Simulation summary

GGA-PBEsol gives GdCo₃B₂ [P6/mmm, #191] (-3% uniaxial strain parallel to [0001]) a density of states within about 0.2 eV of the Fermi level of 0.565 states/eV per atom, a spin polarisation near the Fermi level of -0.93 %, a largest spin moment on one atom of 6.777 μB and a uniaxial stress, positive in tension of -6.808 GPa.
MACE-MPA-0+D3(BJ) (machine-learned potential) predicts that NaBiHf2O6 [I-42m] has a lowest optical phonon at the zone centre (negative if imaginary) of -150.6 cm⁻¹.
r²SCAN gives ordered Hg₀.₂₅Zn₀.₇₅S₀.₅Se₀.₅ [Cm, #8] (-0.75% uniaxial strain parallel to [100]) a calculated smallest direct gap of 0.951 eV.
PET-OMat-S (machine-learned potential) gives PtNiGeSi [Pm] a lowest optical phonon at the zone centre (negative if imaginary) of 68.85 cm⁻¹.
GGA-PBEsol predicts that hcp Cu (remark: without LO-TO splitting) has a highest zone-center phonon of 255 cm-1.
PET-OMAD-S (machine-learned potential) gives NbAs [I41md] an elastic constant C44 of 75.82 GPa, a Poisson's ratio (Hill average) of 0.291, a longitudinal speed of sound in a polycrystal of 5.612 km/s, a transverse speed of sound in a polycrystal of 3.045 km/s and an elastic Debye temperature of 391.9 K. Measurements on NbAs (I41md) find a Debye temperature of 450 K (Weyl semimetal phase, single crystal, calorimetric, thermal relaxation calorimetry).
PBE+D4 predicts that a sheet of Bi2Te2S has a calculated smallest direct gap of 1.230 eV.
GGA-PBEsol predicts that NaSbF₆ [Fm3̄m, #225] (-0.8% uniaxial strain parallel to [110]) has a density of 2.876 g/cm³, a mean distance to the nearest neighbour of 1.958 Å, a shortest distance from F to its first shell of neighbours of 1.908 Å, a longest distance from F to its first shell of neighbours of 1.909 Å and a mean transverse strain of 0.322 %.
rigid-ion Morse (force field) gives TiGeO₄ [F4̄3m, #216] (at 3 GPa) a volume of 21.4 Å³/atom.
PET-MAD-S 1.6 (machine-learned potential) gives GaAl₅N₆ [Amm2, #38] a lowest optical phonon at the zone centre (negative if imaginary) of 23.33 cm⁻¹.
GGA-PBEsol gives Fe₃GaB [Pm3̄m, #221] (at the lattice parameters of Fe₃GaN) (remark: doubtful) a magnetic moment of 0.81 μB/atom.
GGA-PBEsol gives ordered Mg₀.₂₅Zn₀.₇₅S [P3m1, #156] (-1.5% isotropic strain within the (0001) plane) a calculated smallest direct gap of 2.240 eV. When Mg0.25Zn0.75S (alloy, P63mc) is measured, the band gap is 3.95 eV (film, 300 K, optical transmission).
PBE+U predicts that Na₂VO₃F [Pnma, #62] has a formation energy of -2.49 eV/atom.
GGA-PBEsol gives GaBP₂ [R3m, #160] a volume of 15.6 Å³/atom.
GGA-PBE gives PbCaHf₂O₆ [I4̄2m, #121] a hole mass (harmonic mean over directions) of 1.435 m_e.
r²SCAN predicts that Co₃NiGeSi₃ [Pm, #6] (remark: doubtful: it includes the strain energy of another functional's geometry) has a formation energy of -0.36 eV/atom.
GGA-PBEsol predicts that Al2GeSiO7 [Cm] has a mean distance from the Al site to its 6 nearest neighbours of 2.051 Å.
PET-MAD-S 1.6 (machine-learned potential) gives SiGe [P-3m1] a bulk modulus of 77 GPa.
r²SCAN predicts that SnPt2S3Se3 [P3m1] (remark: doubtful: it includes the strain energy of another functional's geometry) has a formation energy of -0.41 eV/atom.
GGA-PBE predicts that Lu₆AuCd [Pm3̄, #200] has a volume of 25.9 Å³/atom.
SevenNet-0 (machine-learned potential) gives Sc₃AlO₆ [Cm, #8] a volume of 11.5 Å³/atom.
DFT-LDA predicts that VC2 [P6/mmm] (on the lattice of VB2) has a density of states within about 0.2 eV of the Fermi level of 0.698 states/eV per atom and a largest spin moment on one atom of 0.000 μB.
RPBE predicts that NaCrO₂ [C2/m, #12] (at 12 GPa) has a magnetic moment of 0.00 μB/atom.
GGA-PBEsol gives TlTaO3 [Pbcm] a density of 8.138 g/cm³, a mean distance to the nearest neighbour of 1.976 Å, a lattice constant a of 6.175 Å and a mean distance from the Ta site to its 4 nearest neighbours of 1.861 Å.